Calculated properties

Experiment gives HfO2 (P21/c) a volume of 11.53 Å³/atom (diffraction). Within GGA-PBEsol, HfO2 in Pbcn is found to have a V/N of 12 Å³/atom. Within GGA-PBEsol, PbSiCSn in #156 is found to have a V/N of 21 Å³/atom. Within GGA-PBE, MnMo in #166 (remark: not the ground state; doubtful) is found to have a V/N of 14 Å³/atom. ZnSnS<sub>2</sub> in #187 (under 1.5 GPa) was studied in optB88-vdW, where its V/N equals 26 Å³/atom. Within GGA-PBE, LiZr2S4 in C2/m (-2.4% biaxial strain in the (100) plane) is found to have a V/N of 20 Å³/atom. L10 AuAg in P4/mmm was studied in PBE+D3(BJ), where its V/N equals 17 Å³/atom. Si<sub>3</sub>GeSn<sub>2</sub> in #44 (ε<sub>biax</sub> = +1% in the (001) plane) was studied in PET-OMAD-S (machine-learned potential), where its V/N equals 25 Å³/atom. Within PBE+U, BaFe2GeO6 in Cc is found to have a V/N of 14 Å³/atom. TiGe in F-43m was studied in r²SCAN, where its V/N equals 25 Å³/atom. Within PBE+U, FeSrF<sub>4</sub> in #36 is found to have a V/N of 15 Å³/atom. Within PET-MAD-S 1.6+D3(BJ) (machine-learned potential), Al<sub>2</sub>In<sub>2</sub>P<sub>3</sub>Sb in #38 (atomic ordering with Ima2 symmetry) is found to have a V/N of 25 Å³/atom. Within revPBE, GaBiO<sub>3</sub> in #167 is found to have a V/N of 12 Å³/atom.